Simulation summary

* In<sub>3</sub>La<sub>5</sub>O in Fmmm, No. 69, Ge-on-In substitution (9-fold site), 1-in-12 replacement: HSE06 (remark: doubtful: the average over energy may be far from the value at the Fermi level itself, and can even change the other way) density of states within about 0.4 eV of the Fermi level 0.651 states/eV per atom
* (110)-oriented ordered SrMg<sub>0.5</sub>Zn<sub>0.5</sub> surface in P4/mmm, No. 123, thickness t = 5.5 Å: rev-vdW-DF2 work function 2.60 eV
* GaCsSe<sub>2</sub> in C2/c, No. 15, Si-on-Ga substitution, 1-in-8 replacement: PET-OMat-S (machine-learned potential) substitution energy 0.82 eV
* AlInAsSb in Pmmn, No. 59, neutral Al-on-Sb antisite, 32-atom cell, chemical potentials of the pure elements: PBEsol (remark: doubtful) formation energy 0.29 eV
* Cs3RbK2Sb2 in P3m1, (11-20) surface, 15.4 Å film: HSE06 ionization potential 2.55 eV
* Hf4TeSe3H4I4 in R3m: MACE-MPA-0+D3(BJ) (machine-learned potential) elastic constant C44 8.83 GPa, highest zone-centre vibration of the computed cell 1123 cm⁻¹, energy of mixing from HfTeHI and HfSeHI in the R3m structure 3.997 meV/atom, Poisson's ratio (Hill average) 0.250
* AuAl in P63/mcm, (0001) surface, 7.1 Å film: MACE-MPA-0 (machine-learned potential) surface energy 0.75 J/m2
* Y6GeTe3Se2 in C2/m, (010) surface, 18.6 Å film: WC computed band gap 0.00 eV
* (010)-oriented Rh<sub>5</sub>VTi<sub>6</sub> surface in Cmmm, No. 65, thickness t = 12.9 Å: MACE-MPA-0 (machine-learned potential) surface energy 1.85 J/m2
* (110)-oriented AlInSc<sub>2</sub>N<sub>4</sub> surface in P4mm, No. 99, thickness t = 6.7 Å: HSE06 mean distance to the nearest neighbour 2.103 Å, distance between the film's outermost nuclei 4.664 Å, shortest distance between two atoms 1.946 Å
* chalcopyrite copper indium sulfide, Ru-on-In substitution, 1-in-8 replacement: r2SCAN lattice constant a 5.504 Å, lattice constant c 10.96 Å, mean distance from the doped site to its 4 nearest neighbours 2.302 Å, change in volume per atom -2.134 %
* ordered InP<sub>0.5</sub>As<sub>0.5</sub> in Cm, No. 8, neutral In vacancy (site 2 of 8), simulation box of 32 atoms: PBEsol computed gap between filled and empty levels 0.000 eV
* In<sub>3</sub>Ag in Pm-3m, No. 221, neutral Ag-on-In antisite (8-fold site), 24-site supercell, μ_In at the In-rich limit: LDA (remark: doubtful: it includes the strain energy of another functional's geometry) formation energy -0.03 eV
* (100)-oriented ordered Sb<sub>2</sub>Se<sub>0.5</sub>Te<sub>2.5</sub> surface in Imm2, No. 44, thickness t = 8.7 Å: SCAN+rVV10 (remark: doubtful: it includes the strain energy of another functional's geometry) surface energy 0.31 J/m2
* 3R β-CuCNS, Se-on-N substitution, 1-in-13 replacement: HSE06 computed widest gap near the Fermi level 1.354 eV, net spin moment of the cell 1 μB, largest spin moment on one atom 0.351 μB [measured: undoped CuCNS (beta, hexagonal (rhombohedral), R3m): band gap = 3.6 eV (powder, UV-visible absorption)]
* InN in F-43m, Pd substituting for In, 1 in 16: r2SCAN+D3(BJ)-ATM net spin moment of the cell 2.926 μB, largest spin moment on one atom 1.184 μB
* AlBN2 in Pc, (010) surface, 11.3 Å film: HISS electron affinity 1.43 eV
* PdCoFeMn in P4mm, No. 99, neutral Co vacancy, simulation box of 32 atoms: PBEsol mean outward shift of the defect site's first shell of neighbours -0.030 Å, largest shift of a host atom 0.119 Å
* SrZr2Pt2 in I4/mmm, neutral Pt interstitial, 25-atom cell: r2SCAN largest shift of a host atom 0.464 Å
* Hf2CSb in R-3m, (11-20) surface, 10.1 Å film: rev-vdW-DF2 (remark: doubtful: it includes the strain energy of another functional's geometry) surface energy 1.90 J/m2
* ordered Sn<sub>0.1</sub>Ge<sub>0.3</sub>Si<sub>0.6</sub> in Cm, No. 8, neutral Si vacancy (site 5 of 6), simulation box of 30 atoms: PBEsol (remark: doubtful) net spin moment of the cell 0.204 μB, largest spin moment on one atom 0.030 μB
* Sn<sub>3</sub>InNi<sub>2</sub> in Pn-3m, No. 224: SevenNet-l3i5 (machine-learned potential) shear modulus (Hill average) 20.41 GPa, Young's modulus (Hill average) 56.26 GPa, highest zone-centre vibration of the computed cell 146.7 cm⁻¹, energy of mixing from NiSn2 and NiIn2 in the Fm-3m structure -28.82 meV/atom, Poisson's ratio (Hill average) 0.379, longitudinal speed of sound in a polycrystal 3.628 km/s
* NbSe2Cl2 in P-1, sheet, 2 layers: r2SCAN+D3(BJ)-ATM computed band gap 1.31 eV
* rocksalt potassium bromide in Fm-3m, No. 225: PBEsol median energy of the optical transitions 8.892 eV